Simulation summary

Within a Pourbaix diagram (r2SCAN, with tabulated energies of ions and oxides), monoclinic Ag2Cu2Ga6O9 in P21/m, no. 11 (pH: 7) is found to have a Pourbaix decomposition energy at pH 7 and 1.23 V of 0.23 eV atom⁻¹, an atomic fraction lost to dissolution or gas evolution at pH 7 and 1.23 V (excluding O and H) of 20 % and a volume of oxygen-bearing solid decomposition products relative to the original volume at 1.23 V and pH 7 of 0.9.
tetragonal AuPtSc2 in P4/mmm, no. 123 (pH: 7) was studied in a Pourbaix diagram (r2SCAN, with tabulated energies of ions and oxides), where its Pourbaix decomposition energy at pH 7 and 1.23 V equals 3.94 eV atom⁻¹, its atomic fraction lost to dissolution or gas evolution at pH 7 and 1.23 V (excluding O and H) equals 0.0 % and its volume of oxygen-bearing solid decomposition products relative to the original volume at 1.23 V and pH 7 equals 1.2.